Computed values

At the DFT (PBEsol) level, MgCdSi2As4 (I-4) shows an E_form of -0.19 eV per atom.
At the DFT (r2SCAN) level, MgV2Rh3 (P4/mmm) shows an E_form of -0.44 eV per atom.
According to DFT (r2SCAN), C15 LaNi2 (Fd-3m) has an E_form of -0.25 eV per atom. Measurements on LaNi2 (phase not stated) find a formation enthalpy of -59.9 kJ/mol, or -0.207 eV/atom.
According to DFT (PBEsol), ordered Mg0.75Zn0.25O (P-6m2) has an E_form of -2.40 eV per atom.
At the hybrid DFT (HSE06) level, CaCuZn2 (R3m) shows an E_form of -0.19 eV per atom.
According to PET-OMAD-S (machine-learned potential), KSiH3 (potassium silyl) (P2_1/m) has an E_form of -0.16 eV per atom.
At the r²SCAN+SOC level, RhCu (P4mm) shows an E_form of 0.07 eV per atom.
According to vdW-DF2, PdSn2 (Fm-3m) has an E_form of -0.22 eV per atom. Experimentally, PdSn2 (I41/acd) has a formation enthalpy of -150 kJ/mol (at 300 K, by direct drop calorimetry).
At the hybrid DFT (HSE06) level, GdSnO (P4/nmm) shows an E_form of -2.21 eV per atom.
At the MACE-MPA-0 (machine-learned potential) level, GeB2ZrS3O3 (P1) shows an E_form of -1.58 eV per atom.
According to BEEF-vdW, Cu2CdGeSTe3 (Cm) has an E_form of -0.23 eV per atom.
At the rVV10 level, BiSbTe2S (P2/m) shows an E_form of -0.28 eV per atom.
According to SevenNet-l3i5 (machine-learned potential), LuCuO2 (P63/mmc) has an E_form of -2.46 eV per atom.
According to DFT (PBEsol), PbCO2Cl (C2/m) has an E_form of -1.25 eV per atom.
At the RPA@r²SCAN level, ordered LiMg0.5Hg0.5F3 (R3) shows an E_form of -2.81 eV per atom.
At the DFT (PBEsol) level, BaMg2Zn2 (C2/m) shows an E_form of -0.12 eV per atom.